Simulation summary

crystal & space group & system & method & volume [Å³ per atom] & observed \\
\hline
CdMgSeTe & R3m, #160 & at 1 GPa & WC & 29.4 & - \\
GaIn$_{2}$AsSb$_{2}$ & I-4m2, #119 & - & r2SCAN & 30.8 & - \\
2H-CuAlO2 & P63/mmc & - & PBEsol & 9.9 & volume = 9.99 Å³/atom (diffraction) \\
ScNbCr4 & F-43m & - & r2SCAN & 14.1 & - \\
LaYO3 & P2/m & - & LDA & 14.3 & - \\
Y$_{2}$SSe$_{2}$ & Immm, #71 & -1.5% equibiaxial strain in (100) & PBEsol & 26.1 & - \\
CdAg$_{2}$GeS$_{4}$ & I-42m, #121 & - & LDA & 21.7 & - \\
Al$_{2}$ZnSeTe$_{3}$ & P1, #1 & [001] axis strained uniaxially by -2.25% & r2SCAN+SOC & 29.1 & - \\